δ′-niobium mononitride (P63/mmc, No. 194)
functional: GGA-PBEsol
atomic volume: 10.4 Å3/atom
lab value: volume 10.55 Å³/atom (diffraction)

K2PtH4 (I4/mmm, No. 139), uniaxially strained by -0.8% along [100]
functional: GGA-PBE
atomic volume: 18.7 Å3/atom

Li2SrTaNbO7 (P4/nmm, No. 129)
functional: MACE-MPA-0 (machine-learned potential)
atomic volume: 12.4 Å3/atom

Li2CoMn3O8 (R3m), +1% biaxial strain in the (0001) plane
functional: SevenNet-0 (machine-learned potential)
atomic volume: 10.4 Å3/atom